Computed values

With GFN1-xTB (tight binding), we obtain for B20 CoSi (P2₁3, no. 198) (+0.5% biaxial strain parallel to (001)) a volume of 11.6 Å³/atom.

With GGA-PBE, we obtain for Zr₃TiN₂ (Imma, no. 74) (chemically ordered, Imm2) a volume of 15.2 Å³/atom.

With GGA-PBE, we obtain for SnPbTe2 (R-3m) a volume of 34.5 Å³/atom.

With MACE-MPA-0 (machine-learned potential), we obtain for AuAgHg₂ (Fm-3m, no. 225) a volume of 20.3 Å³/atom.

With r²SCAN, we obtain for AlGaO₃ (Pnma, no. 62) a volume of 9.3 Å³/atom.

With GGA-PBEsol, we obtain for SnGe (P6₃mc, no. 186) a volume of 28.5 Å³/atom.

With GGA-PBEsol, we obtain for B1 PbSe (+0.8% biaxial strain parallel to (110)) a volume of 28.6 Å³/atom. Experiment gives unstrained PbSe (Fm-3m) a volume of 28.67 Å³/atom (298 K, diffraction).

Calculations on antiperovskite ZnCo₃C ((111)-layered antiferromagnetic order) with GGA-PBEsol yield a volume of 10.1 Å³/atom.

With GGA-PBE, we obtain for Cs₂SnBr₃I₃ (Fmm2, no. 42) (+2.25% biaxial strain parallel to (001)) a volume of 45.4 Å³/atom.

With rVV10, we obtain for Ga₂PI (P3m1, no. 156) a volume of 30.8 Å³/atom.

Calculations on ZrCu (Pm-3m) (+0.75% biaxial strain in the (001) plane) with EAM (force field) yield a volume of 16.3 Å³/atom.

With r²SCAN+rVV10, we obtain for HfSTe (P3m1, no. 156) a volume of 26.5 Å³/atom.

Calculations on Nb2MnSi6 (C222) (+2% biaxial strain in the (001) plane) with MACE-MPA-0 (machine-learned potential) yield a volume of 14.2 Å³/atom.

Calculations on In₃PAs₂ (Pmm2, no. 25) (-1% biaxial strain parallel to (001)) with MACE-MPA-0 (machine-learned potential) yield a volume of 28.4 Å³/atom.

With PBE+U, we obtain for K₂In₂Cr₂O₇ (P-3m1, no. 164) a volume of 24.8 Å³/atom.

With MACE-MPA-0 (machine-learned potential), we obtain for Ga2AsSb (Pmm2) (+2.4% biaxial strain in the (100) plane) a volume of 27.6 Å³/atom.

Calculations on Fe₂Co₂Ni (R3m, no. 160) (-1.5% biaxial strain parallel to (0001)) with SevenNet-0 (machine-learned potential) yield a volume of 10.9 Å³/atom.

With GGA-PBE, we obtain for Nb₂Mo₂CN₃ (P2/m, no. 10) (uniaxial [010] strain of +2%) a volume of 10.6 Å³/atom.

Calculations on BaTiSb₂ (I4/mmm, no. 139) with SevenNet-l3i5 (machine-learned potential) yield a volume of 31.3 Å³/atom.

Calculations on LaAgOS (P3m1) (at 1.5 GPa) with LAK (remark: doubtful: this method may have relaxed the cell to another structure than the given one) yield a volume of 22.6 Å³/atom. When LaAgOS (P4/nmm) at ambient pressure is measured, the volume is 18.53 Å³/atom (diffraction).

With EAM (force field), we obtain for 4H-Au (P63/mmc) a volume of 17.0 Å³/atom. Experimentally, Au (Fm-3m) has a volume of 16.88 Å³/atom (293 K, diffraction).

Calculations on PbSi₅ (C2/m, no. 12) with PET-OMat-S (machine-learned potential) yield a volume of 23.3 Å³/atom.

With PET-OMAD-S (machine-learned potential), we obtain for NbAg (Pmma, no. 51) a volume of 17.0 Å³/atom.

With PBE+D3(BJ), we obtain for AuInI₄ (C2/m, no. 12) (P = 3 GPa) a volume of 31.2 Å³/atom.

With MACE-MPA-0 (machine-learned potential), we obtain for AuCuSn₂ (P-6m2, no. 187) (+1.6% biaxial strain parallel to (0001)) a volume of 22.0 Å³/atom.

Calculations on K₂NaAlAs₂ (Ibam, no. 72) with r²SCAN yield a volume of 27.1 Å³/atom.

With GGA-PBE, we obtain for Hf5Zr2N7 (C2/m) (at 3 GPa) a volume of 11.7 Å³/atom.

With GGA-PBEsol, we obtain for W₁₀GeSi₅ (Fmm2, no. 42) (uniaxial [010] strain of +1.2%) a volume of 14.4 Å³/atom.

Calculations on ZnSnN2 (P21/c) with LDA yield a volume of 13.7 Å³/atom.

With GGA-PBEsol, we obtain for Cu₂AuSn (Fm-3m, no. 225) a volume of 15.5 Å³/atom.

Calculations on AuCu₅Br₆ (P3m1, no. 156) with GGA-PBEsol yield a volume of 23.0 Å³/atom.

Calculations on BeGeBi2 (R3m) with GGA-PBE yield a volume of 29.0 Å³/atom.